Within DFT (r2SCAN), Hf$_5$O$_2$ (space group C2/c, No. 15) is found to have a bulk modulus B$_0$ of 168 GPa.
Within DFT (r2SCAN), Ti$_8$C$_3$N$_4$ (space group C2/m, No. 12) is found to have a ΔH$_f$ of -1.50 eV per atom.
In the lab, AgInS2 (chalcopyrite, I-42d) shows a band gap of 1.9 eV (298 K, low-temperature form). Within HSE06 with spin-orbit coupling, AgInS2 (space group P3m1) is found to have a calculated energy band gap of 1.68 eV.
Ni$_7$Sc$_3$Si$_4$ (space group C2/m, No. 12) was studied in RPBE, where its H adsorption energy (RPBE) equals -0.55 eV.
Within r2SCAN+rVV10, Bi$_2$BaO$_4$ (space group C2/m, No. 12) (remark: without LO-TO splitting) is found to have an ω$_{max}$(Γ) of 662 cm^-1.
Within r2SCAN+U, fingerite (V$_6$Cu$_{11}$O$_{26}$) is found to have a largest local moment of 0.71 Bohr magnetons, a magnetic polarization J of 0.00 T and a ferromagnetic stabilization energy relative to the lowest competing magnetic order of -9 meV per magnetic atom.
Within band alignment in G0W0 (on r2SCAN's bands), the (010) surface of Zn2BeTe3 (space group Cc) (against: water) is found to have an E$_{vac}$ − E$_{VBM}$ at the G0W0 level of 6.24 eV, a G0W0 electron affinity of 3.04 eV, a G0W0 driving force for photocatalytic hydrogen evolution at pH 7 of 0.98 eV, an OER overpotential χ(O₂) supplied by the G₀W₀ valence band edge at pH 7 of 0.99 eV and a limiting overpotential available for splitting neutral water at the most stable facet from one-shot GW of 0.98 eV.
BaZnP2O7 (space group P-1) was studied in r2SCAN+rVV10, where its magnetic moment per atom equals 0.00 μ_B/atom.
Ti$_8$GeO$_{48}$C$_{15}$ (space group P1, No. 1) was studied in r2SCANh, where its volume equals 11.8 Å³ per atom.
Within hybrid DFT (HSE06), RbGdPdO3 (space group C2/m) is found to have a calculated E$_g$ (direct) of 2.70 eV and a calculated fundamental gap including spin–orbit effects of 2.37 eV.
Within hybrid DFT (HSE06), Bi$_2$Si$_2$O$_7$ (space group C2/m, No. 12) is found to have a calculated energy band gap of 3.48 eV.
Within r2SCAN+rVV10, Sn$_3$SbTe$_6$ (space group P2$_1$/m, No. 11) is found to have a volume of 33.0 Å³ per atom.
Li2FeTiO4 (space group Cm) was studied in r2SCAN+U, where its calculated E$_g$ (direct) equals 1.28 eV.
AgYSi (space group P$\bar{6}$2m, No. 189) was studied in DFT (r2SCAN), where its surface energy of the most stable facet and termination equals 1.33 J m⁻².
Within DFT (r2SCAN), LiTa6O15 (space group Pmc21) is found to have a magnetic moment per atom of 0.00 μ_B/atom.
As measured, YN (Fm-3m) has a volume of 14.50 Å³/atom (diffraction). B1 YN was studied in r2SCAN+rVV10, where its volume equals 14.6 Å³ per atom.